- cubic Mn₂CoGa (space group F4̄3m), (001) plane strained biaxially by +1.2%: r²SCAN total magnetic moment per atom 2.0 Bohr magnetons per atom [experimental value: unstrained Mn2CoGa (F-43m): saturation moment per atom 0.5125 μB (polycrystal, 5 K, SQUID VSM magnetisation)]
- Hg2Mn2S3Te (space group Pm): r²SCAN total magnetic moment per atom 0.0 Bohr magnetons per atom
- tetragonal Co₃CuAl₂ (space group P4mm), (001) plane strained biaxially by +3%: LDA total magnetic moment per atom 0.4 Bohr magnetons per atom
- tetragonal TaZrCrRu (space group P4mm): r²SCAN total magnetic moment per atom 0.2 Bohr magnetons per atom
- tetragonal Co₄Al₃Si (space group P4/mmm): PBEsol+SOC total magnetic moment per atom 0.1 Bohr magnetons per atom
- tetragonal FeAg₂Cu (space group P4/mmm): r²SCAN total magnetic moment per atom 0.8 Bohr magnetons per atom
- FeAlO4 (space group P21/c): PBEsol+SOC (remark: not the ground state) total magnetic moment per atom 0.5 Bohr magnetons per atom
- trigonal ZrV₅O₃ (space group P31m), same cell size and shape as ZrAg₅O₃: vdW-DF2 total magnetic moment per atom 1.1 Bohr magnetons per atom
- L12 MnNi₃ (space group Pm3̄m): optB88-vdW total magnetic moment per atom 1.2 Bohr magnetons per atom [experimental value: saturation moment per atom 1.1 μB (Cu3Au type, 0 K, ordered state)]
- trigonal BaIrSiO₆ (space group P312), +2% strain applied along the [112̄0] axis: r2SCAN+rVV10 total magnetic moment per atom 0.3 Bohr magnetons per atom
- LiCo2GaSe4 (space group I-42m): WC total magnetic moment per atom 0.0 Bohr magnetons per atom
- trigonal Ca₃Fe₂PbO₉ (space group P3̄m1), same cell size and shape as Ba₃Fe₂PbO₉: r²SCAN total magnetic moment per atom 0.5 Bohr magnetons per atom
- orthorhombic La₂Co₃AgSi₄ (space group C222): PBEsol total magnetic moment per atom 0.2 Bohr magnetons per atom
- trigonal LiSrCuF₆ (space group P312), +0.75% strain applied along the [11̄00] axis: r2SCAN+D4 total magnetic moment per atom 0.2 Bohr magnetons per atom
- rhombohedral CoFeO₃ (space group R3c), same cell size and shape as TiFeO₃: PBEsol total magnetic moment per atom 0.0 Bohr magnetons per atom
- tetragonal Fe₅Ni (space group P4/mmm), -1.5% strain applied along the [001] axis: SCAN+rVV10 (remark: not the ground state) total magnetic moment per atom 2.4 Bohr magnetons per atom
- rhombohedral Fe₂BiNbO₆ (space group R3): N12-SX total magnetic moment per atom 0.8 Bohr magnetons per atom
- tetragonal Rb₂MnI₅Br (space group I4mm): LDA total magnetic moment per atom 0.4 Bohr magnetons per atom
- rhombohedral PtNi₃O₆ (space group R3), (0001) plane strained biaxially by +2%: PBEsol total magnetic moment per atom 0.0 Bohr magnetons per atom
- MoPt3Al2 (space group P4/mmm), on the lattice of MoRu3Al2: PBEsol total magnetic moment per atom 0.0 Bohr magnetons per atom
- tetragonal Mg₆LaTi (space group P4/mmm): BLYP (remark: not the ground state) total magnetic moment per atom 0.1 Bohr magnetons per atom
- tetragonal Sr₂FeO₂F₂ (space group I4/mmm): BLYP total magnetic moment per atom 0.5 Bohr magnetons per atom
- orthorhombic VWO₅ (space group Amm2): PBEsol total magnetic moment per atom 0.1 Bohr magnetons per atom
- hexagonal MnCo₅ (space group P6̄2m): LDA (VWN) (remark: doubtful: the run may have ended in a false, metastable or unconverged electronic or spin state) total magnetic moment per atom 0.0 Bohr magnetons per atom
- orthorhombic CoMo₃ (space group Immm): r2SCAN+rVV10 total magnetic moment per atom 0.5 Bohr magnetons per atom
- trigonal TiW₂Mo₂C₅ (space group P3m1): PBEsol total magnetic moment per atom 0.1 Bohr magnetons per atom
- tetragonal Na₂RuClBr₅ (space group I4mm): HSE06 total magnetic moment per atom 0.2 Bohr magnetons per atom
- monoclinic MgVBr₄ (space group P2/m): r2SCAN+D3(BJ) total magnetic moment per atom 0.5 Bohr magnetons per atom
- Ba2CoGe (space group Cm): r²SCAN (remark: doubtful) total magnetic moment per atom 0.3 Bohr magnetons per atom
- ScVO3 (space group R3c): BLYP total magnetic moment per atom 0.4 Bohr magnetons per atom
- full-Heusler FeCo₂Ga: HISS total magnetic moment per atom 1.6 Bohr magnetons per atom [experimental value: saturation moment per atom 1.292 μB]
- MnIr7 (space group Fm-3m): r²SCAN (remark: not the ground state) total magnetic moment per atom 0.4 Bohr magnetons per atom